Computed values

CuAlCr4S8 (F-43m), under biaxial strain of +1% in the (111) plane by PBE0 → highest spin magnetic moment among all atomic sites 3.125 μ_B; vs observed: unstrained CuAlCr4S8 (F-43m): ordered moment = 2.2 μB (for Cr, 2 K, powder neutron diffraction)
YTiO3 (R-3c) by MACE-MPA-0 (machine-learned potential) → elastic tensor component C11 226.6 GPa, elastic tensor component C12 280.2 GPa, elastic tensor component C13 130.1 GPa, elastic tensor component C33 196.9 GPa, elastic tensor component C44 71.03 GPa
ZrTi3O8 (C222), under uniaxial strain of +1% in the [010] direction by rev-vdW-DF2 (remark: doubtful) → harmonic mean of the directional hole effective masses 2.741 m_e
CrCoI4 (Cmmm), under an applied pressure of 2 GPa by PBEsol → V/N 26.6 Å^3/atom
Ni (Fm-3m) by r2SCAN → N(E) within ~0.2 eV of EF 1.220 states/eV per atom, mean magnitude of the group velocity on the Fermi surface 3.563 10⁵ m/s, spin polarization near the Fermi level -77.27 %, Hill shear modulus 108.3 GPa, Young's modulus (Voigt–Reuss–Hill average) 278.4 GPa, elastic tensor component C11 308.5 GPa; vs observed: shear modulus = 77 GPa (annealed), Young's modulus = 207 GPa (bulk), C11 = 261 GPa
InAlCdO4 (R3m) by SevenNet-0 (machine-learned potential) → incompressibility 146 GPa
W2Se3S (Cm), under biaxial strain of -3% in the (100) plane by GFN1-xTB (tight binding) → harmonic mean of the directional hole effective masses 1.209 m_e, E(ε) − E(0) 23.12 meV per atom, average in-plane normal stress (+ tensile, − compressive) -7.146 GPa
K2PdC2 (P-3m1) by rSCAN → theoretical Eg (direct) 1.583 eV; vs observed: smallest direct gap = 2.55 eV (powder, diffuse reflectance)
trigonal Te (P3121), under an applied pressure of 1.5 GPa by CHGNet 0.3.0+D3(BJ) (machine-learned potential) (remark: doubtful: it relaxed to a cell whose proportions differ from the given one's by over 8%) → V/N 30.0 Å^3/atom; vs observed: Te (P3221) at ambient pressure: volume = 33.77 Å³/atom (diffraction)
SiGe7 (P-43m) by r2SCAN → E_f 0.01 eV/atom
CaZn2Cu3 (Cmmm), +1.5% uniaxial strain along [100] by r2SCAN (remark: doubtful: the k-mesh, or the interpolation on it, may be too coarse) → N(E) within ~0.2 eV of EF 0.428 states/eV per atom
K4PtNi (R-3m) by LDA (VWN) (remark: doubtful) → N(E) within ~0.2 eV of EF 0.655 states/eV per atom
SnO2, two-dimensional (2D) nanosheet by HSE06 → theoretical Eg (direct) 4.966 eV
RbZn2BO3H2 (R32) by SCAN (remark: doubtful) → harmonic mean of the directional hole effective masses 3.518 m_e
Mn2STe (Pm), under uniaxial strain of -0.75% in the [100] direction by PBEsol → b 4.052 Å, unit cell dimension c 6.822 Å, crystal density 5.157 g/cm3, average distance from each atom to its closest neighbor 2.368 Å, min. Mn–1NN distance 2.268 Å, largest Mn–ligand distance in the first coordination shell 2.310 Å
wurtzite SnC by PBEsol → incompressibility 137 GPa
WMoS3Se (P3m1) by rev-vdW-DF2 → V/N 18.8 Å^3/atom
CdHgZnTe3 (P3m1) by r2SCAN → incompressibility 43 GPa
Ag4BaN2 (I41/amd) by PET-MAD-S 1.6 (machine-learned potential) (remark: without LO-TO splitting) → highest Γ-point phonon frequency 544 cm⁻¹
Cd2PCl (R-3m) by rSCAN → N(E) within ~0.2 eV of EF 0.144 states/eV per atom
C15 CaAl2 by LDA → V/N 20.2 Å^3/atom; vs observed: volume = 21.49 Å³/atom (diffraction)
MgSb2O6 (P-421m) by PBEsol+D3(BJ) (remark: doubtful: it includes the strain energy of another functional's geometry) → E_f -1.77 eV/atom; vs observed: MgSb2O6 (bystromite (tetragonal), P42/mnm): formation enthalpy = -1743 kJ/mol (powder, 298.15 K, high-temperature oxide melt solution calorimetry)
InGa2AlSb4 (Pm) by LDA → incompressibility 54 GPa
Bi6Te5Se (P3m1) by GLLB-SC (remark: doubtful: the k-points may have missed a band edge, or a crossing of bands) → theoretical band gap Eg 0.17 eV
Ge3Si5 (Cm), under uniaxial strain of +1.5% in the [100] direction by PBE0@PBE → theoretical band gap Eg 1.50 eV
Ge7SnS4Se4 (Cmmm) by PBEsol → V/N 20.9 Å^3/atom
Ge2ZrTiO6 (Pmm2) by r2SCAN → conduction-band effective mass 0.44 m_e
SnSe2, two-dimensional (2D) nanosheet by PBEsol (remark: without LO-TO splitting) → highest Γ-point phonon frequency 260 cm⁻¹
CaMnO3 (Pm-3m), under an applied pressure of 2.5 GPa by r2SCAN (remark: doubtful) → theoretical band gap Eg 1.07 eV; vs observed: CaMnO3 (Pnma) at ambient pressure: optical gap = 1.55 eV (at room temperature, from the onset of optical conductivity)
Cu2InGaO4 (P-3m1), (10-10) in-plane biaxial strain of +2.4%, no out-of-plane cell relaxation by HSE03 → theoretical band gap Eg 1.19 eV
Mo3Pt (Pm-3m) by MACE-MPA-0 (machine-learned potential) → incompressibility 276 GPa
Zr3Si3N8 (R3) by mBJ → theoretical band gap Eg 3.29 eV